crystal	space group	system	method	computed energy gap [eV]	experiment
CoNiAl2	Cmmm, No. 65	+1% equibiaxial strain in (001)	PW91	0.00	-
LaLuO3	P3m1	+1% uniaxial strain along [0001]	r2SCAN meta-GGA	4.54	LaLuO3 (Pnma): optical gap = 5.6 eV (at an unstated temperature, on a single crystal)
Pb2CaMoO6	Fm-3m, No. 225	with the lattice vectors of Ba2CaMoO6	HSE06@PBE	3.40	-
LaScTe3	P3m1	on the lattice of LaAlTe3	B3PW91	1.83	-